Simulation summary

Calculations on GeIn2O7Si (Pm, #6) with SevenNet-0 (machine-learned potential) (remark: without LO-TO splitting) yield a highest zone-center phonon frequency of 954 cm⁻¹.
With SevenNet-l3i5+D3(BJ) (machine-learned potential), we obtain for Sc2GaAlO6 (Cm) (remark: without LO-TO splitting) a highest zone-center phonon frequency of 740 cm⁻¹.
Calculations on rocksalt CZr (Fm-3m, #225) with DFT-PBE yield an elastic constant C44 of 155.0 GPa, a Poisson's ratio (Hill average) of 0.204, a longitudinal speed of sound in a polycrystal of 8.222 km/s, a transverse speed of sound in a polycrystal of 5.016 km/s and an elastic Debye temperature of 701.6 K. When it is measured, the C44 is 159.3 GPa (single crystal, 298 K, carbon-deficient, ZrC0.89 to ZrC0.94), the Poisson's ratio is 0.196 (cubic, 293 K, polycrystal average from single-crystal data), the longitudinal speed of sound is 8.24 km/s (298 K) and the Debye temperature is 699 K (experimental value quoted from Chang).
With DFT-PBE, we obtain for wurtzite CdSe (P6_3mc, #186) (+1.2% isotropic strain within the (0001) plane) a volume of 30.3 Å³ per atom. In experiments on unstrained CdSe (P63mc), the volume is 28.05 Å³/atom (diffraction).
Calculations on ClCuInP (P-6m2, #187) with SevenNet-0 (machine-learned potential) yield a lowest optical phonon at the zone centre (negative if imaginary) of -31.14 cm⁻¹.
Calculations on the gold selenide AuSe2 (Pnnm, #58) (constrained to the CuSe2 lattice) with DFT-PBE yield a mean distance to the nearest neighbour of 2.405 Å and a mean distance from the Au site to its 6 nearest neighbours of 2.589 Å.
With DFT-PBE, we obtain for the tin oxide SnO2 (I4_1/amd, #141) (constrained to the TiO2 lattice) a mean electronic relative permittivity of 3.601, a long-wavelength refractive index (mean over directions) of 1.898 and a birefringence (extraordinary less ordinary index) of 0.026. When unstrained SnO2 (P42/mnm) is measured, the refractive index is 2.1. When unstrained SnO2 (cassiterite, P42/mnm) is measured, the size of the birefringence is 0.096 (at 589 nm, mean value, natural mineral). When unstrained SnO2 (rutile, P42/mnm) is measured, the electronic permittivity is 4.
Calculations on O6Si2Ti (C2, #5) (ε = +2% along [010], all other strain components zero) with LAK (remark: doubtful) yield a mean electron effective mass of 6.55 electron masses.